Crystal  Symmetry  System  Functional  Remark  Result  experiment
Hf2TiSnS8  -  freestanding sheet, +1.5% in-plane uniaxial strain perpendicular to the shortest lattice vector, other dimensions fixed  PBE  -  IP 6.37 eV  -
IrPt2NiSi4  Pm  -  PET-OMat-S (machine-learned potential)  -  enthalpy of formation -0.64 eV/atom  -
FeCoPtNi  Pmmm, orthorhombic  [010] axis strained uniaxially by -0.5%  PBEsol  doubtful: the k-mesh, or the interpolation on it, may be too coarse  near-Fermi-level density of states (DOS, window half-width ≈ 0.2 eV) 0.731 states/eV per atom; Fermi velocity averaged over the Fermi surface 3.654 10⁵ m/s; spin polarisation in the vicinity of the Fermi level -39.21 %  -
strontium stannate  P3m1, trigonal  -  PBE  -  mass density 5.930 g/cm³; average nearest-neighbor distance 2.214 angstrom; unit-cell edge length a 3.668 angstrom; unit cell dimension c 6.111 angstrom; mean bond length between the Sn site and its 7 nearest neighbours 2.276 angstrom  SrSnO3 (orthorhombic, Pnma): density 6.56 g/cm³ (powder, X-ray density)
Na5InGe2  P21/m, monoclinic  [100] axis strained uniaxially by -0.8%  PBEsol  doubtful: the average over energy may be far from the value at the Fermi level itself, and can even change the other way  near-Fermi-level density of states (DOS, window half-width ≈ 0.4 eV) 0.174 states/eV per atom  -
scandium niobate  Cmmm, orthorhombic  -  PBE  -  unit-cell edge length a 6.693 angstrom; unit-cell parameter b 6.906 angstrom; unit cell dimension c 3.129 angstrom; mass density 4.635 g/cm³; average nearest-neighbor distance 2.004 angstrom; shortest center-to-vertex distance in the Nb coordination polyhedron 1.962 angstrom  -
CaWO4  I41/a  -1% biaxial strain in the (001) plane  HSE06@PBE  -  calculated VBM–CBM gap 5.83 eV  -
YScO3  P3m1  -  PBEsol  -  electron effective mass m* 0.95 m_e  -
TiRu3O8  C2/m, monoclinic  uniaxial [001] strain of -3%, laterally clamped  r2SCAN  -  near-Fermi-level density of states (DOS, window half-width ≈ 0.4 eV) 0.603 states/eV per atom; E_strained − E_unstrained 9.885 meV/atom; uniaxial stress (+ tensile, − compressive) -9.500 GPa  -
Ti2N2O  Cmc21  -0.75% biaxial strain in the (010) plane  GLLB-SC  doubtful  hole conductivity effective mass (directional harmonic mean) 2.832 m_e  -
WCu  P4/nmm  -  PBE  -  near-Fermi-level density of states (DOS, window half-width ≈ 0.2 eV) 0.586 states/eV per atom; Fermi velocity averaged over the Fermi surface 4.057 10⁵ m/s  -
palladium  -  -  PBE  -  elastic modulus C44 63.31 GPa; polycrystalline Poisson's ratio ν (Hill average) 0.383; polycrystalline longitudinal sound velocity 4.432 km/s; polycrystalline transverse sound velocity 1.933 km/s; Debye temperature from elastic wave velocities 261.7 K  C44 72 GPa (single crystal), Poisson's ratio 0.393 (polycrystal, static optical interferometry), longitudinal speed of sound 4540 m/s (fcc, 293 K), transverse speed of sound 1.958 km/s (298 K, quasi-isotropic), Debye temperature 270 K (resistivity, high-temperature value, from about a third of theta to theta)
Al2NP  Pmn21, orthorhombic  -  PBE+D3(BJ)  -  volume per atom 14.5 Å³/atom  -
cubic BaSnO3  Pm-3m  on the lattice of PbSnO3  PBEsol  -  bulk modulus K 172 GPa  BaSnO3 (cubic perovskite, Pm-3m): bulk modulus 178 GPa (powder, high-pressure x-ray diffraction)
Ge2SiN4  P21/m  +2.4% biaxial strain in the (001) plane  GLLB-SC  -  electron effective mass m* 0.33 m_e  -
In2NSb  P-4m2, tetragonal  -  PBE  -  volume per atom 24.8 Å³/atom  -
GeSi6C  Pm, monoclinic  (010) biaxial strain, ε = +1%  GFN1-xTB (tight binding)  -  near-Fermi-level density of states (DOS, window half-width ≈ 0.2 eV) 0.144 states/eV per atom; E_strained − E_unstrained 2.237 meV/atom; average in-plane stress (σ_xx + σ_yy)/2 (tensile > 0) 1.861 GPa  -
ZrO2  P42/nmc  -  PBE  -  elastic modulus C33 262.8 GPa; elastic modulus C44 8.01 GPa; polycrystalline Poisson's ratio ν (Hill average) 0.373; polycrystalline longitudinal sound velocity 6.257 km/s; polycrystalline transverse sound velocity 2.819 km/s; Debye temperature from elastic wave velocities 418.2 K  Poisson's ratio 0.31 (298 K, partially stabilised with 3 mol% Y2O3); ZrO2 (phase not stated): longitudinal speed of sound 7020 m/s (ceramic, sample density 5.70 g/cm3), transverse speed of sound 3660 m/s (ceramic, sample density 5.70 g/cm3)
B6N5As  R32, rhombohedral  under 1.5 GPa  rev-vdW-DF2  -  volume per atom 9.8 Å³/atom  -
BaAgAs  P63/mmc, hexagonal  -  r2SCAN  -  enthalpy of formation -0.95 eV/atom  -
indium arsenide  -  (110) biaxial strain, ε = +3%  AM05  -  volume per atom 30.2 Å³/atom  unstrained InAs (F-43m): volume 27.79 Å³/atom (diffraction)
TaV2N3  Cm, monoclinic  -  r2SCAN  -  enthalpy of formation -1.34 eV/atom  -
ScSb3Se3Te3  Cm, monoclinic  -  optB88-vdW  -  enthalpy of formation -0.50 eV/atom  -
HgCrO3  P4/mbm, tetragonal  -  PBE+U  -  calculated E_g sampled on the k-grid (possibly larger than the full-zone gap, set to 0 when less than 0.1 eV) 0.00 eV  -